With HSE06 hybrid DFT, we obtain for LiZrCoSi (F-43m) a wavenumber of the lowest-lying optical phonon at the Brillouin zone centre (negative if imaginary) of 228.5 1/cm.

Calculations on CaAgZnSi2 (F222) (F222 order) with SevenNet-l3i5 (machine-learned potential) yield a G_VRH of 26.76 GPa, an E_VRH of 71.37 GPa, a largest normal-mode wavenumber at the simulation cell's Brillouin-zone center of 448.6 1/cm, an energy difference ΔE with respect to the I-4m2 ordered configuration of 4.081 meV/atom, a Poisson's ratio (Voigt–Reuss–Hill average) of 0.334 and a polycrystalline longitudinal elastic wave velocity vl of 4.734 km s⁻¹.

With DFT (PBEsol), we obtain for Mg2PbCl6 (P-31m) (+1.5% biaxial strain in the (0001) plane) a strain energy Es of 1.890 meV/atom and a ⟨σ∥⟩ (tension positive) of 0.875 GPa.

With EAM (force field), we obtain for Ta4CoCu3Al4 (Amm2) an average volume per atom of 15.1 Å3/atom.

With r2SCAN meta-GGA, we obtain for Ti8SiGeC4S2 (Imm2) (at 8 GPa) a maximum first-shell Ti–neighbour separation r_max of 2.126 Å and a ΔV/V of -4.076 %.

With OFR2, we obtain for CaPb2S3 (P-3m1) an average volume per atom of 24.9 Å3/atom.

Calculations on Pb2NiO3F (P4/nmm) with rMGGAC yield a density of states within about 0.4 eV of the Fermi energy of 0.244 states/eV per atom, a DOS spin polarization near EF of 51.35 % and a highest spin moment of any atom of 1.165 μ_B.

Calculations on TiNi2Al5 (P2/m) with DFT-LDA yield an average volume per atom of 13.6 Å3/atom.

With HSE06 hybrid DFT, we obtain for Rb2SrCdP2 (P-4m2) a calculated bandgap of 1.41 eV.

Calculations on ZnCdTe2 (P-4m2) with r2SCAN meta-GGA yield an average electron effective mass of 0.10 m₀.

Calculations on Pt2PdSe6 (P-31m) (P-31m order with 33% unlike pairs) with rVV10 yield an E_form of -0.32 eV per atom.

With HSE06 hybrid DFT, we obtain for USb (Fm-3m) an average volume per atom of 32.5 Å3/atom. As measured, USb (Fm-3m) has a volume of 29.66 Å³/atom (diffraction).

Calculations on RbScTe2 (P63/mmc) with DFT (PBEsol) yield a wavenumber of the lowest-lying optical phonon at the Brillouin zone centre (negative if imaginary) of 32.74 1/cm.

With DFT (PBEsol), we obtain for gamma-Ge3N4 (-2.4% biaxial strain in the (110) plane, other dimensions held) an average electron effective mass of 0.36 m₀.

With PET-OMAD-S+D3(BJ) (machine-learned potential), we obtain for Cs2BaTe2 (Ibam) (remark: without LO-TO splitting) a highest optical phonon frequency at Γ of 141 1/cm.

Calculations on FeCoGa (I4mm) with SevenNet-0 (machine-learned potential) (remark: doubtful: it relaxed to a cell whose proportions differ from the given one's by over 8%; without LO-TO splitting) yield a highest optical phonon frequency at Γ of 241 1/cm.